1. MgB2GeO6 [R-3, rhombohedral], biaxial ε∥ = +1.5%, (11-20) plane: r²SCAN+rVV10 calculated smallest direct gap 5.328 eV
2. lead cadmium sulfide (PbCdS2) [Amm2, orthorhombic]: hybrid DFT (HSE06) calculated smallest direct gap 1.714 eV
3. potassium trichloride [R-3m, rhombohedral]: DD-r²SCANH calculated smallest direct gap 6.260 eV
4. indium niobium oxide (InNbO3) [P4mm, tetragonal]: evGW0@PBEsol calculated smallest direct gap 3.042 eV
5. Tl2CdZnF6 [P4/mmm], at 2 GPa: DFT (LDA) calculated smallest direct gap 3.762 eV
6. GaAlAsSb [Pmm2]: hybrid DFT (HSE06) calculated smallest direct gap 1.014 eV
7. cesium lanthanum sulfide (CsLaS2) [R3m, rhombohedral]: hybrid DFT (HSE06) calculated smallest direct gap 3.647 eV
8. Be3HgS2Se2 [Pmm2, orthorhombic], biaxial ε∥ = +0.8%, (001) plane: GW (G0W0 from PBE) calculated smallest direct gap 2.511 eV
9. KRb2TeH [P4/mmm, tetragonal], uniaxial strain ε = +2% along [100]: r²SCAN+D3(BJ)-ATM calculated smallest direct gap 3.140 eV
10. tetradymite-type Sb2SeTe2 [R-3m]: optPBE-vdW (remark: doubtful: the gap is so narrow that the bands may be crossed or inverted) calculated smallest direct gap 0.064 eV [experiment: band gap = 0.34 eV (296 K, optical transmission)]
11. sodium yttrium bismuth oxide (NaYBi2O6) [R3, rhombohedral], constrained to the NaScBi2O6 lattice: AK13 calculated smallest direct gap 1.507 eV
12. intermetallic RuGa2 [Fddd, orthorhombic]: rev-vdW-DF2 (remark: doubtful: the gap is so narrow that the bands may be crossed or inverted) calculated smallest direct gap 0.803 eV